Computed values

We ran LDA on VMo3N2 in #12 and found that its density is 9.008 g/cm³, its ⟨dNN⟩ is 2.024 Å, its a-axis lattice constant is 8.905 Å, its b is 4.171 Å, its c is 8.201 Å and its lattice angle β of the conventional cell is 117.4 °.
When Cu2FeSnS4 in Fmm2 (-1.5% biaxial strain in the (001) plane) is calculated with SevenNet-l3i5 (machine-learned potential), the cell volume per atom is 19.9 Å³/atom. Experimentally, unstrained Cu2FeSnS4 (P-42m) has a volume of 19.84 Å³/atom (diffraction).
We ran r²SCAN+D3(BJ) on LuYAl2O6 in Imm2 and found that its theoretical Eg (direct) is 5.133 eV.
We ran PBE on CuGaBTe4 in I-4 and found that its a-axis lattice constant is 5.542 Å, its c is 12.06 Å, its density is 5.868 g/cm³, its ⟨dNN⟩ is 2.393 Å, its shortest Te–neighbor distance in the first coordination shell is 2.300 Å and its distance from Te to its farthest first-shell neighbor is 2.659 Å.
When AgZn in #166 is calculated with rSCAN (remark: doubtful), the average electron speed at the Fermi level is 12.64 10⁵ m/s.
We ran r2SCAN on CsLiCoF4 in #123 (remark: not the ground state; doubtful: it includes the strain energy of another functional's geometry) and found that its enthalpy of formation is -2.52 eV per atom.
We ran PBE0@PBE on InAlPAs in #25 (ε_biax = +3% in the (001) plane, all other strains zero) and found that its theoretical band gap is 1.88 eV.
We ran MACE-MPA-0 (machine-learned potential) on ZrHf3O8 in #122 and found that its polycrystalline shear wave velocity is 2.425 km/s and its θD from the mean sound velocity is 334.7 K.
We ran MACE-MPA-0+D3(BJ) (machine-learned potential) on MgH4ZnO4 in P2/m and found that its cell volume per atom is 8.1 Å³/atom.
When NaLiC2 in #5 is calculated with PW91 (remark: doubtful: it includes the strain energy of another functional's geometry), the enthalpy of formation is 0.12 eV per atom.
When KScHf2O6 in #38 is calculated with LDA (remark: doubtful: it includes the strain energy of another functional's geometry), the enthalpy of formation is -3.47 eV per atom.
We ran PBE on Sc3InN4 in #15 (remark: doubtful: it includes the strain energy of another functional's geometry) and found that its enthalpy of formation is -1.32 eV per atom.